Simulation summary

Calculations on NaZnAl2N3 (space group P21/c) with r2SCAN yield an atomic volume of 11.5 Å³ per atom.
With r2SCAN, we obtain for Zr2TiN2 (space group C2/m) an atomic volume of 13.5 Å³ per atom.
Calculations on CuVF3 (space group R-3c) with r²SCAN+U yield an atomic volume of 12.0 Å³ per atom.
Calculations on Sc2ZrO5 (space group P21/c) with r2SCAN yield an atomic volume of 11.7 Å³ per atom.
With r²SCAN+rVV10, we obtain for La4CuP4O (space group R-3m) an atomic volume of 23.4 Å³ per atom.
With vdW-DF3-opt2, we obtain for tetragonal LaBiOS2 an atomic volume of 22.7 Å³ per atom.
Calculations on Ag2CdGeTe4 (space group I-4) with r²SCAN+rVV10 yield an atomic volume of 31.7 Å³ per atom.
Calculations on Ni2TiTe3 (space group P21/m) with r²SCAN+rVV10 yield an atomic volume of 22.6 Å³ per atom.
Calculations on LuYMgSnO6 (space group P21) with r2SCAN yield an atomic volume of 11.8 Å³ per atom.
Calculations on Ti3TaFe4Sb4 (space group P-43m) with r2SCAN yield an atomic volume of 17.7 Å³ per atom.
Calculations on B2 TiCo (non-spin-polarized) with r2SCAN yield an atomic volume of 12.8 Å³ per atom.
Calculations on cotunnite HfO2 (space group Pnma) with r²SCAN+rVV10 yield an atomic volume of 9.8 Å³ per atom. In experiments on HfO2 (P21/c), the volume is 11.53 Å³/atom (diffraction).
With r2SCAN, we obtain for NaTaWN4 (space group Pna21) an atomic volume of 17.4 Å³ per atom.
Calculations on Ta3Ir3Bi2 (space group Cm) with r²SCAN+rVV10 yield an atomic volume of 20.4 Å³ per atom.
Calculations on Ba2FeCrO5 (space group P-62m) with r²SCAN+U yield an atomic volume of 15.6 Å³ per atom.
With r2SCAN, we obtain for NiCuAg3 (space group Pbcm) an atomic volume of 14.8 Å³ per atom.